Simulation summary

formula & space group & case & method & remark & result & expt. \\
\hline
rhombohedral GaInLu$_2$O$_6$ & No. 146 & - & GGA-PBEsol & - & lowest zone-center optical phonon frequency (negative if imaginary) 120.6 cm-1; average high-frequency dielectric constant 4.563; zero-frequency electronic refractive index (directional average) 2.136; linear birefringence (e-ray index minus o-ray index) -0.070 & - \\
4H-zinc(II) sulfide & - & - & Stillinger-Weber (force field) & - & mean atomic volume 19.7 A^3/atom & volume 19.81 Å³/atom (4-layer polytype, diffraction) \\
rhombohedral SiTiV & No. 160 & under an applied pressure of 3 GPa & GGA-PBEsol & - & calculated band-gap energy 0.00 eV & - \\
cubic O$_6$SnSr$_2$Ti & No. 225 & - & rSCAN & - & enthalpy of formation -3.01 eV per atom & - \\
hexagonal SeTeTi & No. 186 & - & PBE+D3(BJ) & - & enthalpy of formation -0.80 eV per atom & - \\
HfC & P63/mmc & - & DFT-LDA & doubtful & mean Fermi speed 4.625 10⁵ m/s & - \\
beta-AuTi$_3$ & No. 223 & (001) biaxial strain, ε = -2% & EAM (force field) & - & mean atomic volume 17.9 A^3/atom & unstrained AuTi3 (Pm-3n): volume 16.54 Å³/atom (diffraction) \\
Sn2Ti2SSe7 & P3m1 & +1.6% uniaxial strain along [11-20] & rev-vdW-DF2 & - & mean transverse strain ε$_{trans}$ -0.444 % & - \\
fluorite-type strontium difluoride & - & - & HSE06 hybrid DFT & - & calculated minimum direct band gap 8.925 eV & - \\
trigonal AlAsGa$_2$Sb$_2$ & No. 156 & (0001) biaxial strain, ε = +0.5% & SevenNet-l3i5 (machine-learned potential) & without LO-TO splitting & highest Γ-point phonon frequency 314 cm-1 & - \\
S$_2$Se$_2$VW & - & two-dimensional crystal & GGA-PBEsol & - & ⟨d$_{NN}$⟩ 2.387 Å; thickness excluding van der Waals radii 3.208 Å; cell parameter a 3.210 Å; b-axis length 5.563 Å; average nearest-neighbor distance at the 6-coordinate V site 2.419 Å & - \\
trigonal Al$_4$Cu$_2$Ni$_3$Pt & No. 156 & - & GGA-PBEsol & - & mean atomic volume 13.6 A^3/atom & - \\
trigonal S$_3$SeSnW & No. 156 & (0001) biaxial strain, ε$_∥$ = +2%, ε$_⊥$ = 0 & HSE03 & doubtful: the gap is so narrow that the bands may be crossed or inverted & calculated minimum direct band gap 1.250 eV & - \\
polar orthorhombic hafnium dioxide & No. 29 & - & GGA-PBE & - & mean atomic volume 11.4 A^3/atom & HfO2 (P21/c): volume 11.53 Å³/atom (diffraction) \\
rhombohedral AgLiO$_6$Sb$_2$ & No. 155 & - & HSE06@PBE & doubtful: the step to a band edge, which was taken from another method's bands, may not hold here & calculated band-gap energy 1.32 eV & - \\
hexagonal Fe$_2$SbTe & No. 187 & uniaxial ε_[0001] = +1.6%, ε$_⊥$ = 0 & HSE06 hybrid DFT & - & magnetic moment per atom 1.12 μB/atom & - \\
monoclinic GeNi$_2$Pt$_2$Si$_3$ & No. 6 & - & PET-OMat-S (machine-learned potential) & - & lowest zone-center optical phonon frequency (negative if imaginary) 66.29 cm-1 & - \\
tetragonal N$_3$W$_2$Zr & No. 139 & - & GGA-PBE & without LO-TO splitting & highest Γ-point phonon frequency 598 cm-1 & - \\
W (wolfram) & - & - & PET-OMAD-S (machine-learned potential) & - & bulk modulus B 295 GPa & bulk modulus 311 GPa (bcc) \\
cubic AuNiZn$_2$ & No. 225 & - & PW91 & - & near-Fermi-level density of states (DOS, window half-width ≈ 0.2 eV) 0.436 states/eV per atom; mean Fermi speed 8.118 10⁵ m/s & - \\
orthorhombic ordered Zr$_{0.5}$Ti$_{0.5}$O$_2$ & No. 65 & (001) biaxial strain, ε$_∥$ = +1%, ε$_⊥$ = 0 & GGA-PBEsol & - & harmonic average of the effective mass of holes over crystal directions 2.148 mₑ; energy relative to the unstrained structure 2.845 meV per atom; avg. in-plane stress (+ = tension) 4.372 GPa & - \\
tetragonal YNi$_2$B$_2$C (yttrium nickel borocarbide) & No. 139 & - & PET-OMat-S (machine-learned potential) & - & mean atomic volume 10.9 A^3/atom & - \\
trigonal GeTaW & No. 156 & - & GGA-PBE & - & density 13.79 g/cc; ⟨d$_{NN}$⟩ 2.675 Å; cell parameter a 3.195 Å; c 5.955 Å; average nearest-neighbor distance at the 6-coordinate Ge site 2.725 Å & - \\
trigonal ordered SnS$_{1.25}$Se$_{0.75}$ & No. 156 & (0001) biaxial strain, ε$_∥$ = +2.4%, ε$_⊥$ = 0 & PBE+D3(BJ) & - & ⟨d$_{NN}$⟩ 2.654 Å; shortest Se nearest-neighbour distance 2.720 Å; longest Se bond length in the first coordination shell 2.726 Å & - \\